DFT results

- rhombohedral Cu4 Hf3 O8 (R-3m, no. 166): DFT-PBE V/N 14.3 Å^3/atom
- cubic Bi1 Pb1 Ti6 (Pm-3, no. 200): DFT (r2SCAN) V/N 18.8 Å^3/atom
- tetragonal Os1 Ta2 (I4/mmm, no. 139): DFT (r2SCAN) crystallographic density D_x 18.41 g/cm³, cohesive energy per atom 8.36 eV per atom, D(E_F) 0.58 per eV per atom
- tetragonal Fe4 O11 Sr4 (I4/mmm, no. 139): r2SCAN+U V/N 12.3 Å^3/atom [experiment: Fe4 O11 Sr4 (Cmmm): volume = 12.17 Å³/atom (diffraction)]